Q: What does r2SCAN meta-GGA give for cleavage through a sheet of Ge on Si sites in the (111) plane of CoSi2 in Fm-3m (fluorite-type structure, 2.05 Ge per nm² or 1 per 4 primitive cells of the plane, neutral cell, cut between atomic planes 1.53 Å apart, with Si outermost on both sides, with Ge on the relaxed surface after cleaving)?
A: The work function Φ (of the face with Ge) is 5.11 eV.

Q: What does r2SCAN+rVV10 on rescaled PBEsol geometries give for the crystal surface cut parallel to the (5 1̄ 1) plane of Pt in Fm3̄m (unreconstructed, vicinal to (100)) (remark: not checked against measurements)?
A: The work function Φ is 5.69 eV.

Q: What does r2SCAN meta-GGA give for the (001) surface of IrSi in Pnma (MnP-type structure, axes b < a < c, 18.8 Å slab, with a stepped cut in a cell of 5.54 × 6.50 Å) (remark: r2SCAN probably overstates the clean faces' magnetism)?
A: The work function Φ is 4.74 eV.
In experiments on IrSi (Pnma), the work function is 5.08 eV (photoemission in UHV).

Task: estimate the r2SCAN meta-GGA result for CuAu(001) in P4/mmm (L10 structure, 17.9 Å slab, relaxed in the 1×1 cell, cut between atomic planes 1.79 Å apart, with Cu outermost on one side and Au on the other).
Answer: work function Φ (on the side cut with Cu outermost) 4.33 eV and work function Φ (on the side cut with Au outermost) 4.96 eV